DFT results

According to HSE06, K2SI3Br3 [Fmm2] (+1.6% biaxial strain in the (001) plane) has an a-axis lattice constant of 10.89 Å, a b-axis length of 11.17 Å, a lattice parameter c of 10.78 Å, a density ρ of 3.702 g/cm3, a mean NN distance of 2.852 Å and a shortest bond length from I to its first coordination sphere of 2.648 Å.

According to r2SCAN+SOC, Co5Mo3 [P4/mmm] (remark: not the ground state; doubtful) has a DOS near EF (about ±0.2 eV) of 0.760 states/eV per atom.

At the HSE06 level, Gd3InO [Pm-3m] shows a calculated energy band gap of 0.00 eV.

At the PBEsol level, Fe2CoPt2Ni [P4mm] (remark: without LO-TO splitting) shows a maximum zone-center phonon frequency (no LO-TO splitting) of 272 1/cm.

According to r2SCAN, MoCuO4 [Cmmm] has a DOS near EF (about ±0.2 eV) of 0.071 states/eV per atom, a DOS spin polarization near EF of -5.03 %, an arithmetic mean of the Voigt and Reuss shear moduli of 62.98 GPa, an isotropic Young's modulus in the Voigt–Reuss–Hill (VRH) scheme of 159.4 GPa, a maximum local spin moment of 0.651 μB and a Hill-averaged Poisson ratio of 0.266.

At the HISS level, Au3Zn8 [C2/m] shows a volume per atom of 15.0 Å3/atom.

At the r2SCAN level, Nb6MoCu5 [Immm] shows a DOS near EF (about ±0.4 eV) of 0.714 states/eV per atom.

According to LDA, ordered PbGe0.75Sn0.25 [Cmm2] has a DOS near EF (about ±0.2 eV) of 0.260 states/eV per atom.

According to r2SCAN, Hg6S4SeTe [Cm] has a mean distance between the mercury site and the 4 closest atoms of 2.636 Å.

At the PET-OMat-S (machine-learned potential) level, W2MnRu3 [P4/mmm] (remark: not the ground state) shows an E_f of 0.07 eV atom⁻¹.

According to HSE06, Ba3SrPd4Te4 [C2] has a calculated minimum direct band gap of 0.943 eV.

At the r2SCAN level, ferric arsenate [I41/a] (at 6 GPa) shows a maximum local spin moment of 4.098 μB. As measured, FeAsO4 (P21/c) at ambient pressure has an ordered moment of 4.01 μB (for Fe, 4.2 K, time-of-flight neutron powder diffraction).

At the LDA level, HfMo2S8 [P-3m1] shows a hole conductivity effective mass (directional harmonic mean) of 0.663 m_0.

According to r2SCAN, Os4Si3Ge3 [C222] has a hole conductivity effective mass (directional harmonic mean) of 0.260 m_0.

According to HISS, LaCoIrAsP [C222] has a DOS near EF (about ±0.2 eV) of 0.279 states/eV per atom.

According to PBEsol, MnFe3Co3Pt [P4mm] (remark: not the ground state) has a volume per atom of 11.6 Å3/atom.

At the PET-OMat-S (machine-learned potential) level, 2H-tantalum disulfide [P63/mmc] (remark: doubtful: it includes the strain energy of another functional's geometry) shows an E_f of -1.05 eV atom⁻¹. Experimentally, it has a formation enthalpy of -354 kJ/mol (powder, Kubaschewski's thermochemical tables).

According to PBEsol, Hf2Se3 [C2/m] has a volume per atom of 21.6 Å3/atom.

According to PBEsol, Co2C [Pnnm] (remark: doubtful: the average over energy may be far from the value at the Fermi level itself, and can even change the other way) has a DOS near EF (about ±0.2 eV) of 0.923 states/eV per atom.

According to evGW0@r2SCAN, Ag4Zn2SnSiO8 [P1] (-1.6% biaxial strain in the (100) plane) has a calculated energy band gap of 1.61 eV.

According to WC, Nb3CrC3 [R3m] (remark: doubtful: it includes the strain energy of another functional's geometry) has an E_f of -0.53 eV atom⁻¹.

At the OFR2 level, InAl3NSb3 [R3m] shows a volume per atom of 25.4 Å3/atom.

According to MVS, Ru3Ga [Pm-3m] has a DOS near EF (about ±0.2 eV) of 1.348 states/eV per atom and a mean Fermi velocity ⟨vF⟩ of 2.989 10⁵ m/s.

According to MACE-MPA-0 (machine-learned potential), a free-standing 2D crystal of ZIS has an average in-plane Young's modulus Y2D of 78.66 N/m.

According to r2SCAN, NbCo3Al2 [P4/mmm] has a second-order elastic constant C33 of 342.9 GPa, a second-order elastic constant C44 of 139.1 GPa, a Hill-averaged Poisson ratio of 0.258, a speed of sound (longitudinal, polycrystalline) of 7.048 km s⁻¹, an aggregate shear-wave velocity VS of 4.027 km s⁻¹ and a θD from the mean sound velocity of 579.9 K.

According to GW (G0W0@PBE), hexagonal lanthana [P-3m1] has a calculated minimum direct band gap of 5.503 eV. Experimentally, La2O3 (C-form, Ia-3) has an optical gap of 5.6 eV (film, onset of strong absorption, UV absorption edge).

At the PBEsol level, Rb2AgCrI6 [P-3m1] (spins ferromagnetic) shows a volume per atom of 37.9 Å3/atom.

According to SevenNet-l3i5 (machine-learned potential), TaRu4NiAl2 [R-3m] has a second-order elastic constant C44 of 47.12 GPa, a Hill-averaged Poisson ratio of 0.378, a speed of sound (longitudinal, polycrystalline) of 5.431 km s⁻¹, an aggregate shear-wave velocity VS of 2.408 km s⁻¹ and a θD from the mean sound velocity of 335.7 K.

According to HSE06, InTe [Fm-3m] has a volume per atom of 29.9 Å3/atom. Measurements on it find a volume of 29.22 Å³/atom (diffraction).

According to rVV10, C18H12Br4 [P-1] (remark: without LO-TO splitting) has a maximum zone-center phonon frequency (no LO-TO splitting) of 3128 1/cm.

At the PET-OMat-S (machine-learned potential) level, CoCu8 [I4/mmm] shows a lowest zone-centre optic mode frequency (negative when imaginary) of 145.9 1/cm.

At the MACE-MPA-0 (machine-learned potential) level, Ca2PdAu3Cd2 [P3m1] (remark: without LO-TO splitting) shows a maximum zone-center phonon frequency (no LO-TO splitting) of 175 1/cm.